{"compound": "Ba2SrTi3O9", "space_group": "Pmm2", "system": "uniaxial strain ∥ [010]: -1%", "method": "MACE-MPA-0 (machine-learned potential)", "lowest optical phonon at the zone centre (negative if imaginary) [cm⁻¹]": -130.0}
{"compound": "YPb3", "space_group": "Pm-3m", "method": "LDA", "lowest optical phonon at the zone centre (negative if imaginary) [cm⁻¹]": 69.08}
{"compound": "Mg3Se2S", "space_group": "Imm2", "method": "PET-OMAD-S (machine-learned potential)", "lowest optical phonon at the zone centre (negative if imaginary) [cm⁻¹]": 61.43}
{"compound": "rock-salt TiN", "space_group": "Fm-3m", "system": "+1.5% uniaxial strain along [110], other dimensions held", "method": "GFN1-xTB (tight binding)", "lowest optical phonon at the zone centre (negative if imaginary) [cm⁻¹]": 269.2}
{"compound": "Mn2HfSnO6", "space_group": "R3", "method": "MACE-MPA-0 (machine-learned potential)", "lowest optical phonon at the zone centre (negative if imaginary) [cm⁻¹]": 103.0}
{"compound": "tetragonal barium titanium oxide", "space_group": "P4mm", "system": "-1.5% (001) biaxial strain", "method": "GGA-PBEsol", "lowest optical phonon at the zone centre (negative if imaginary) [cm⁻¹]": 138.3, "mean electronic relative permittivity": 6.085, "long-wavelength refractive index (mean over directions)": 2.467, "birefringence (extraordinary less ordinary index)": -0.181, "expt.": "unstrained BaTiO3 (P4mm): electronic permittivity 5.76 (approximate, square of visible refractive index 2.4), refractive index 2.365 (at 546 nm); unstrained BaTiO3 (tetragonal, P4mm): size of the birefringence 0.073 (single crystal, 293 K, average of four crystals, optically negative)"}
{"compound": "FePI", "space_group": "Pmn2_1", "method": "revPBE", "lowest optical phonon at the zone centre (negative if imaginary) [cm⁻¹]": 98.65}
{"compound": "LiTi3S6", "space_group": "P-3m1", "method": "GFN1-xTB (tight binding)", "remark": "doubtful: it relaxed to a cell whose proportions differ from the given one's by over 8%", "lowest optical phonon at the zone centre (negative if imaginary) [cm⁻¹]": 17.86}
{"compound": "elemental ruthenium", "system": "-1.5% (10-10) biaxial strain", "method": "GGA-PBEsol", "lowest optical phonon at the zone centre (negative if imaginary) [cm⁻¹]": 211.9}
{"compound": "Pb2TiSnO6", "space_group": "P4/mmm", "method": "SevenNet-l3i5+D3(BJ) (machine-learned potential)", "lowest optical phonon at the zone centre (negative if imaginary) [cm⁻¹]": -173.1}
{"compound": "rock-salt MgSe", "space_group": "Fm-3m", "system": "+0.75% uniaxial strain along [110]", "method": "r²SCAN", "lowest optical phonon at the zone centre (negative if imaginary) [cm⁻¹]": 176.2, "mean electronic relative permittivity": 5.758, "long-wavelength refractive index (mean over directions)": 2.400, "expt.": "unstrained MgSe (halite type, Fm-3m): refractive index 2.48 (at 589 nm); unstrained MgSe (rock-salt, Fm-3m): electronic permittivity 5.95"}
{"compound": "MgCdPb2O4", "space_group": "Pm", "system": "[001], [010] shear strain component = +3.6%", "method": "GGA-PBE", "lowest optical phonon at the zone centre (negative if imaginary) [cm⁻¹]": 46.00, "mean electronic relative permittivity": 4.764, "long-wavelength refractive index (mean over directions)": 2.183}
{"compound": "HfSSe", "system": "2D sheet, ε_biax = +2.4% in plane", "method": "GGA-PBEsol", "lowest optical phonon at the zone centre (negative if imaginary) [cm⁻¹]": 109.7}
{"compound": "Hf3SnO8", "space_group": "P-43m", "method": "r²SCAN", "lowest optical phonon at the zone centre (negative if imaginary) [cm⁻¹]": 111.9, "mean electronic relative permittivity": 4.730, "long-wavelength refractive index (mean over directions)": 2.175, "birefringence (extraordinary less ordinary index)": 0.000}
{"compound": "LiMgPtSn", "space_group": "F-43m", "method": "GGA-PBE", "lowest optical phonon at the zone centre (negative if imaginary) [cm⁻¹]": 115.4}
{"compound": "InBPSb", "space_group": "R3m", "method": "r²SCAN", "lowest optical phonon at the zone centre (negative if imaginary) [cm⁻¹]": 68.61}
{"compound": "InGa3N2Sb2", "space_group": "R3m", "method": "PET-MAD-S 1.6 (machine-learned potential)", "lowest optical phonon at the zone centre (negative if imaginary) [cm⁻¹]": 32.18}
{"compound": "RbCaBr2I", "space_group": "Pmma", "method": "AM05", "lowest optical phonon at the zone centre (negative if imaginary) [cm⁻¹]": -30.27}
{"compound": "GeSi3O8", "space_group": "Cmmm", "system": "-1.5% (010) biaxial strain", "method": "PET-MAD-S 1.6 (machine-learned potential)", "lowest optical phonon at the zone centre (negative if imaginary) [cm⁻¹]": 203.7}
{"compound": "B2 YRh", "space_group": "Pm-3m", "system": "uniaxial strain ∥ [001]: -1.5%", "method": "PET-OMAD-S (machine-learned potential)", "lowest optical phonon at the zone centre (negative if imaginary) [cm⁻¹]": 147.8}
{"compound": "SnGeO2", "space_group": "P4/nmm", "method": "rev-vdW-DF2", "lowest optical phonon at the zone centre (negative if imaginary) [cm⁻¹]": 31.59}
{"compound": "LaYNi2O6", "space_group": "P4/mmm", "method": "SevenNet-0 (machine-learned potential)", "lowest optical phonon at the zone centre (negative if imaginary) [cm⁻¹]": -132.5}
{"compound": "InGa4BN6", "space_group": "P3m1", "method": "MACE-MPA-0 (machine-learned potential)", "lowest optical phonon at the zone centre (negative if imaginary) [cm⁻¹]": -125.3}
{"compound": "Sc5YN6", "space_group": "P4/mmm", "method": "GGA-PBEsol", "lowest optical phonon at the zone centre (negative if imaginary) [cm⁻¹]": 120.5}
{"compound": "CdI2-type anhydrous magnesium chloride", "system": "+0.5% (0001) biaxial strain", "method": "LDA", "lowest optical phonon at the zone centre (negative if imaginary) [cm⁻¹]": 164.4}
{"compound": "CdZnTe2", "space_group": "P3m1", "system": "at 6 GPa", "method": "GGA-PBE", "lowest optical phonon at the zone centre (negative if imaginary) [cm⁻¹]": 20.11}
{"compound": "Ge5Si3", "space_group": "P3m1", "system": "-1.6% uniaxial strain along [11-20]", "method": "GGA-PBEsol", "lowest optical phonon at the zone centre (negative if imaginary) [cm⁻¹]": 51.36}
{"compound": "KSrCO3F", "space_group": "P-6m2", "method": "r²SCAN", "lowest optical phonon at the zone centre (negative if imaginary) [cm⁻¹]": 65.42, "mean electronic relative permittivity": 2.249, "long-wavelength refractive index (mean over directions)": 1.500, "birefringence (extraordinary less ordinary index)": -0.108, "expt.": "size of the birefringence 0.1049 (at 1064 nm, refractive indices measured at five wavelengths)"}
{"compound": "Lu2Ru3Si5", "space_group": "Ibam", "method": "PET-OMat-S (machine-learned potential)", "lowest optical phonon at the zone centre (negative if imaginary) [cm⁻¹]": 68.94}
{"compound": "magnesium germanium nitride", "space_group": "R3m", "system": "+1.5% (0001) biaxial strain", "method": "GGA-PBEsol", "lowest optical phonon at the zone centre (negative if imaginary) [cm⁻¹]": 155.2}
{"compound": "TaWAl6", "space_group": "P4/mmm", "method": "GGA-PBE", "lowest optical phonon at the zone centre (negative if imaginary) [cm⁻¹]": 87.76}
{"compound": "W2MoN3", "space_group": "P-6m2", "method": "GGA-PBEsol", "lowest optical phonon at the zone centre (negative if imaginary) [cm⁻¹]": 85.38}